| crystal | symmetry | case | theory | electron affinity [eV] | experimental value |
|---|---|---|---|---|---|
| rock salt NaBr | Fm-3m | (110)-oriented surface, 4.2 Å film | DFT (PBE) | 2.28 | NaBr (Fm-3m): electron affinity 0.4 eV (experimental parameter quoted from the review by Poole et al.) |
| GeSiO4 | C2221 | (110)-oriented surface, 5.0 Å film | DFT (PBEsol) | 4.18 | - |
| AlBN2 | - | 2D slab | DFT (r2SCAN) | 1.63 | - |
| LiGaO2 | I41/amd | (001)-oriented surface, 6.4 Å film | DFT (PBEsol) | 4.35 | - |
| Al5InSb6 | P31m | (10-10)-oriented surface, 19.6 Å film | DFT-LDA | 4.15 | - |
| Sb2OTe2 | C2/m | sheet, 2 layers | r²SCAN+rVV10 | 4.16 | - |
| Bi2O2S | I4/mmm | (100)-oriented surface, 3.8 Å film | SCAN | 3.36 | - |
| diamond-cubic Ge | Fd-3m | (001) surface, 5.8 Å film, hydrogen-capped | DFT (r2SCAN) | 2.97 | - |
| Si4H | - | 2D slab, with Br for the outermost H | hybrid DFT (HSE06) | 4.38 | - |
| CdZn4Se5 | I-4m2 | (100)-oriented surface, 4.1 Å film | DFT (PBE) | 3.58 | - |
| zinc blende TiC | - | (110)-oriented surface, 11.6 Å film | hybrid DFT (HSE06) | 3.08 | - |
| GeSi2N4 | P21/m | (010)-oriented surface, 7.4 Å film | DFT-LDA | 4.99 | - |